Computed values

vdW-DF3-opt2 run on RbVN2 (rubidium vanadium nitride) (Fd-3m) finished: electron effective mass = 0.22 electron masses
HSE12s run on Pt4Rh6LiAu (I4/mmm) finished: density of states within about 0.4 eV of the Fermi level = 0.934 states/eV per atom
SevenNet-l3i5 (machine-learned potential) run on HfZnNiAl intermetallic (F-43m) finished: formation energy = -0.40 eV per atom
PET-OMat-S (machine-learned potential) run on titanium orthosilicate (P2/c) (remark: without LO-TO splitting) finished: highest zone-center phonon = 826 cm⁻¹
DFT-LDA run on rhombohedral elemental antimony, +0.5% biaxial strain in the (11-20) plane (remark: without LO-TO splitting) finished: highest zone-center phonon = 150 cm⁻¹; vs expt.: unstrained Sb (R-3m): highest zone-centre phonon 150.8 cm⁻¹ (single crystal, 290 K, femtosecond pump-probe reflectivity)
HSE06 hybrid DFT run on Ga2Al4N5P (P3m1) finished: lowest optical phonon at the zone centre (negative if imaginary) = 72.98 cm⁻¹
DFT (PBEsol) run on CuInSn (R-3m) finished: bulk modulus = 73 GPa
SevenNet-0 (machine-learned potential) run on Sc2CuPdAl2 intermetallic (C2/m) (remark: without LO-TO splitting) finished: highest zone-center phonon = 396 cm⁻¹